Computed values

At the DFT (LDA) level, As2Be2Cu (P-3m1, No. 164) shows an average DOS within approximately ±0.2 eV of the Fermi level of 0.276 states/eV per atom, a polycrystalline shear modulus in the Voigt-Reuss-Hill approximation of 38.67 GPa, a Young's modulus (Voigt–Reuss–Hill average) of 103.0 GPa, a C11 of 151.2 GPa, a C12 of 70.13 GPa and a C13 of 73.29 GPa.

At the DFT (LDA) level, Al2Ni (I4/mmm, No. 139) shows an atomic volume of 12.8 Å³/atom.

At the PET-OMat-S (machine-learned potential) level, AlGaInN3 (P3m1, No. 156) (at 1.5 GPa) shows an atomic volume of 12.6 Å³/atom.

At the DFT-PBEsol level, AuAlHf2O6 (Pmm2) (at 5 GPa) shows a unit-cell parameter a of 3.531 Å, a b lattice parameter of 8.920 Å, a lattice parameter c of 4.031 Å, a ρ_calc of 8.855 g cm⁻³ and an average distance from each atom to its closest neighbor of 1.971 Å.

According to HSEsol, a two-dimensional (2D) nanosheet of PtS2 (on the lattice of PtSe2) has an EA of 4.69 eV.

At the DFT-PBE level, a two-dimensional (2D) nanosheet of S2Se2SnTa (remark: doubtful) shows a work function φ of 5.35 eV.

At the DFT-PBE level, C15b Ni5Zr (-1.6% biaxial strain in the (111) plane) shows an atomic volume of 12.3 Å³/atom.

According to DFT-PBE, ordered SnS0.5Te0.5 (P4/mmm, No. 123) (at 1 GPa) has a volume change of -2.093 %.

According to DFT-PBEsol, Co3Ge2SiTi3 (P-6, No. 174) has an average DOS within approximately ±0.2 eV of the Fermi level of 0.771 states/eV per atom.

Experimentally, Br2ClCsPb (alloy, Pnma) has a band gap of 2.59 eV. According to DFT-HSE06, Br2ClCsPb (P4/mmm, No. 123) has a theoretical minimum vertical band gap of 2.467 eV.

According to PET-OMAD-S+D3(BJ) (machine-learned potential), Ge2S7SeSn2 (P3m1, No. 156) (at 2 GPa) has an atomic volume of 19.0 Å³/atom.

According to DFT-PBEsol, TiSiC2 (P3m1) (on the lattice of HfSiC2) has a lowest zone-center optical phonon frequency (negative if imaginary) of 108.5 1/cm, a ⟨ε∞⟩ of 13.01 and an orientationally averaged refractive index in the long-wavelength limit of 3.607.

As measured, MnFe2O4 (Fd-3m) has a density of 5.03 g/cm³ (spinel) and a = 8.511 Å (spinel). At the DFT-r2SCAN level, spinel MnFe2O4 (Fd-3m) shows a ρ_calc of 5.069 g cm⁻³, an average distance from each atom to its closest neighbor of 1.985 Å, a unit-cell parameter a of 8.455 Å and a Fe-site bond length averaged over the 6 nearest neighbours of 2.040 Å.

According to DFT-PBE, cubic NZr has an average DOS within approximately ±0.2 eV of the Fermi level of 0.320 states/eV per atom.

At the DFT-r2SCAN level, O3VY (P6_3/mmc, No. 194) (remark: doubtful: it includes the strain energy of another functional's geometry) shows an energy per atom referenced to the Pnma structure of 124.3 meV/atom.

According to DFT-PBE, Mg3MnZn2O6 (P3m1) (P3m1 order with 0% unlike pairs) has an average DOS within approximately ±0.4 eV of the Fermi level of 0.043 states/eV per atom, a spin polarization near the Fermi level of 67.35 % and a max. atomic spin moment ms of 4.317 μ_B.

According to DFT (LDA), rhombohedral perovskite AlLaO3 (+1% biaxial strain in the (0001) plane) has a lowest zone-center optical phonon frequency (negative if imaginary) of 56.91 1/cm.

At the DFT-PBE level, In2Ga3N2As3 (Imm2) (-1% uniaxial strain along [100]) shows a maximum distance from As to its first-shell neighbors of 2.601 Å and an average strain perpendicular to the loading direction of 0.280 %.

According to MACE-MPA-0 (machine-learned potential), KBiHf2O6 (Amm2) (started as Cm) has an atomic volume of 14.5 Å³/atom.

At the PET-OMat-S (machine-learned potential) level, InN5Y4 (R-3m, No. 166) shows a bulk modulus B of 154 GPa.

At the DFT-HSE06 level, HfO8TiZr2 (I-42m, No. 121) (-3% biaxial strain in the (110) plane, other dimensions held) shows a theoretical minimum vertical band gap of 5.325 eV.

In experiments on unstrained PbTe (Fm-3m), the volume is 33.73 Å³/atom (diffraction). According to MACE-MPA-0 (machine-learned potential), rock-salt PbTe (-0.5% biaxial strain in the (110) plane) has an atomic volume of 35.2 Å³/atom.

According to SevenNet-0 (machine-learned potential), FeCoAl2 (Pmc21) has an atomic volume of 12.1 Å³/atom.

At the HSEsol level, ZrSiC2 (P63mc) (+1.2% biaxial strain in the (0001) plane) shows a theoretical bandgap energy of 1.55 eV.

According to DFT-PBEsol, Al4Ba (I4/mmm, No. 139) has an atomic volume of 23.1 Å³/atom.

According to rSCAN, MoNa2O6Ti (R3, No. 146) (remark: doubtful) has a direction-averaged hole mass mh (harmonic mean) of 3.022 m₀.

At the PET-OMAD-S (machine-learned potential) level, AlAs6Ga7Sb2 (R3, No. 146) shows a lowest zone-center optical phonon frequency (negative if imaginary) of 56.92 1/cm.

According to DFT-PBEsol, BaO6SrTi2 (Fm-3m, No. 225) (-1.2% biaxial strain in the (001) plane) has an average electron effective mass of 0.55 m₀.

At the rev-vdW-DF2 level, CaO2Sn (P4mm, No. 99) (remark: without LO-TO splitting) shows a highest optical phonon frequency at Γ of 457 1/cm.

According to DFT-PBE, La4Y2O9 (C2/m) (at 15 GPa) has a theoretical bandgap energy of 3.76 eV.

As measured, BaCO3 (Pnma) has a formation enthalpy of -1213 kJ/mol, or -2.514 eV/atom (298 K). According to SevenNet-l3i5 (machine-learned potential), BaCO3 (Pnma, No. 62) has a formation energy from the elements of -2.25 eV atom⁻¹.

At the DFT-PBEsol level, CdHgSSe (P3m1) (+1.6% uniaxial strain along [0001], other dimensions held) (remark: without LO-TO splitting) shows a highest optical phonon frequency at Γ of 248 1/cm.